Calculated properties

## CdMnOF2 (space group I2_12_12_1)
r²SCAN+U results
volume: 13 Å³/atom

## NbMo3Co3 (space group P-6m2)
r²SCAN+rVV10 results
volume: 14 Å³/atom

## cubic Ag2O
r²SCAN+rVV10 results
volume: 18 Å³/atom
measured: volume 17.50 Å³/atom (diffraction)

## NaRhAs (space group P4/nmm)
DFT (r2SCAN) results
volume: 19 Å³/atom

## PdSeO4 (space group C2/c)
DFT (r2SCAN) results
volume: 15 Å³/atom

## KBiCdO4 (space group P2_1/m)
r²SCAN+rVV10 results
volume: 17 Å³/atom

## Pb4SnTe5 (space group R-3m)
r²SCAN+rVV10 results
volume: 34 Å³/atom

## KCaInSb2 (space group Cmme)
r²SCAN+rVV10 results
volume: 37 Å³/atom

## BaLa2PdO5 (space group P4/mbm)
DFT-PBE results
volume: 16 Å³/atom

## Mg2TiH6 (space group I4/mmm)
DFT (r2SCAN) results
volume: 9 Å³/atom

## Rb2CdF4 (space group I4/mmm)
DFT (r2SCAN) results
volume: 19 Å³/atom

## Ca2AuAs (space group Fm-3m)
DFT (r2SCAN) results
volume: 24 Å³/atom